DFT results

Crystal; Symmetry; Case; Functional; Remark; Result; observed
HfAgPtZn; I-4m2, No. 119; cell parameters taken from HfRhPtZn; HISS+SOC; -; "D(E) averaged from about 0.2 eV below to about 0.2 eV above E_F 0.340 states/eV per atom; mean carrier speed at the Fermi energy 5.524 10⁵ m/s"; -
BaSrO4; Cmmm, No. 65; -0.5% equibiaxial strain in (100); r²SCAN+D4; without LO-TO splitting; ω_max(Γ) 936 1/cm; -
MgZrRhIn; F-43m; -; PBEsol; without LO-TO splitting; ω_max(Γ) 256 1/cm; -
BaCdCO3F2; P63/m; -; r²SCAN+D4; -; average volume per atom 13.3 Å^3/atom; -
LiK2BiCl6; R3, No. 146; -; WC; -; lowest optical phonon frequency at Γ (imaginary shown as negative) 37.48 1/cm; -
SbAlPAs; R3m; -; AM05; doubtful: it includes the strain energy of another functional's geometry; E_form 0.02 eV per atom; -
MnNi3Ga2; P-3m1, No. 164; +1.5% equibiaxial strain in (0001); LDA; -; net magnetization 0.66 μ_B/atom; -
nickel monotelluride; R-3m, No. 166; uniaxial strain ∥ [1-100]: +2%; HSE06+D3(BJ); -; average volume per atom 19.2 Å^3/atom; unstrained NiTe (P63/mmc): volume = 18.15 Å³/atom (diffraction)
CoGa2Se4; I-42m; +1.5% biaxial strain in the (001) plane, other dimensions held; r²SCAN+rVV10; -; calculated energy band gap 1.20 eV; -
CsMgAgS2; Cmme, No. 67; -; HSE06; -; calculated min. direct gap 3.389 eV; -
CoPtNi; Imm2, No. 44; -; HSE06; -; "D(E) averaged from about 0.2 eV below to about 0.2 eV above E_F 0.348 states/eV per atom; DOS spin polarization near E_F -32.32 %; highest spin magnetic moment among all atomic sites 2.359 μB"; -
tantalum(II) oxide; P4/nmm, No. 129; -; r²SCAN; -; "D(E) averaged from about 0.2 eV below to about 0.2 eV above E_F 0.613 states/eV per atom; mean carrier speed at the Fermi energy 4.146 10⁵ m/s"; -